{"formula": "(001) titanium nitride surface", "case": "8.5 Å film", "observed": "TiN (Fm-3m): work function = 3.75 eV", "xc": "r²SCAN", "work function φ [eV]": 2.6}
{"formula": "monoclinic Sn₂TeS₂Se", "sg": "Cm", "case": "2D form, 2 layers", "xc": "LDA", "remark": "doubtful", "work function φ [eV]": 5.6}
{"formula": "TaWO4", "sg": "Cmmm", "case": "(100) surface, 10.5 Å film", "xc": "PBE", "work function φ [eV]": 4.0}
{"formula": "(10-10) hexagonal ScCuSi surface", "sg": "P-62m", "case": "16.4 Å film", "xc": "r²SCAN", "work function φ [eV]": 3.1}
{"formula": "(010) monoclinic TiPdSi₂ surface", "sg": "P2₁/m", "case": "3.5 Å film", "xc": "BLYP", "work function φ [eV]": 4.0}
{"formula": "(100) orthorhombic TiMoSi₂ surface", "sg": "Pmn2₁", "case": "7.9 Å film", "xc": "PBEsol", "work function φ [eV]": 4.4}
{"formula": "(100) tetragonal TiVO₄ surface", "sg": "I-4m2", "case": "3.8 Å film", "xc": "LDA", "work function φ [eV]": 5.1}
{"formula": "(101) tetragonal WMoSi₄ surface", "sg": "P4/mmm", "case": "8.9 Å film", "xc": "PW91", "work function φ [eV]": 5.0}
{"formula": "aluminum", "case": "(10-10) slab, about 7 Å thick, with Ru for the outermost Al", "xc": "RPBE", "work function φ [eV]": 4.1}
{"formula": "(010) monoclinic W₂MoCrN₄ surface", "sg": "Cm", "case": "5.7 Å film", "xc": "r²SCAN", "remark": "doubtful", "work function φ [eV]": 4.5}
{"formula": "(11-20) delafossite PdCoO₂ surface", "sg": "R-3m", "case": "8.4 Å film", "observed": "PdCoO2 (R-3m): work function = 7.8 eV (single crystal, (0001) face, scanning tunnelling microscopy)", "xc": "PBE", "work function φ [eV]": 4.5}
{"formula": "(100) orthorhombic Ga₃PAsSb surface", "sg": "Imm2", "case": "6.0 Å film", "xc": "LDA", "work function φ [eV]": 4.9}
{"formula": "Sc2In", "sg": "P63/mmc", "case": "(10-10) surface, 8.6 Å film", "xc": "PBEsol", "work function φ [eV]": 3.8}
{"formula": "(010) orthorhombic copper dialuminide surface", "sg": "Cmmm", "case": "11.6 Å film", "xc": "revPBE+D3(BJ)", "work function φ [eV]": 4.4}
{"formula": "yuanjiangite (AuSn)", "case": "(10-10)-oriented surface, 15.3 Å film", "xc": "PBE", "work function φ [eV]": 4.2}
{"formula": "(100) MnP-type palladium monosilicide surface", "case": "11.1 Å film", "xc": "PBEsol", "work function φ [eV]": 4.9}
{"formula": "(11-20) hexagonal close-packed rhenium surface", "case": "6.9 Å film", "observed": "work function = 5.08 eV (single crystal, (11-20) face, clean surface, field emission)", "xc": "r²SCAN", "work function φ [eV]": 4.7}
{"formula": "3R-tantalum carbosulfide", "case": "2D form, 1 layer", "xc": "PBE+D3(BJ)", "work function φ [eV]": 5.3}
{"formula": "(110) bcc gold surface", "case": "11.5 Å film", "observed": "Au (fcc, (110) 1x2 reconstructed, Fm-3m): work function = 5.28 eV ((110) face, UPS secondary electron cut-off)", "xc": "PBEsol", "work function φ [eV]": 5.2}
{"formula": "(010) orthorhombic WCu surface", "sg": "Cmme", "case": "8.2 Å film", "xc": "PBEsol", "work function φ [eV]": 4.6}
{"formula": "(0001) ruthenium surface", "case": "6.4 Å film", "observed": "work function = 5.52 eV (single crystal, (0001) face, photoemission)", "xc": "PBE", "work function φ [eV]": 5.0}
{"formula": "(100) FeB-type hafnium monosilicide surface", "case": "17.2 Å film", "xc": "PBEsol", "work function φ [eV]": 2.5}
{"formula": "(10-11) rhombohedral tetraindium tritelluride surface", "sg": "R-3m", "case": "3.7 Å film", "xc": "r²SCAN", "work function φ [eV]": 4.5}
{"formula": "(010) orthorhombic molybdenum digermanide surface", "case": "6.9 Å film", "xc": "r²SCAN", "work function φ [eV]": 4.6}
{"formula": "(001) cubic cobalt surface", "sg": "Fm-3m", "case": "5.2 Å film", "observed": "Co (fcc, Fm-3m): work function = 5 eV", "xc": "PBEsol", "work function φ [eV]": 4.9}
{"formula": "(100) orthorhombic TiNbP₂ surface", "sg": "Imm2", "case": "6.6 Å film", "xc": "PBE", "work function φ [eV]": 4.6}
{"formula": "(111) cubic indium surface", "sg": "Im-3m", "case": "6.4 Å film", "observed": "In (I4/mmm): work function = 4.1 eV", "xc": "LDA", "work function φ [eV]": 4.2}
{"formula": "(10-10) hexagonal molybdenum mononitride surface", "sg": "P6₃/mmc", "case": "7.4 Å film", "observed": "MoN (phase not stated): work function = 5.33 eV (capacitor top electrode material)", "xc": "BLYP", "work function φ [eV]": 4.2}
{"formula": "ZrMoN2", "sg": "P-6m2", "case": "(11-20) surface, 4.4 Å film", "xc": "PBEsol", "work function φ [eV]": 3.7}
{"formula": "(100) tetragonal CaBe₂Ge₂ surface", "sg": "P4/nmm", "case": "8.1 Å film", "xc": "LDA", "work function φ [eV]": 4.0}
{"formula": "(010) orthorhombic TiMo surface", "sg": "Cmmm", "case": "9.3 Å film", "xc": "WC", "work function φ [eV]": 4.7}
{"formula": "(111) antifluorite diberyllium boride surface", "sg": "Fm-3m", "case": "13.2 Å film", "xc": "r2SCAN+D3(BJ)", "work function φ [eV]": 4.4}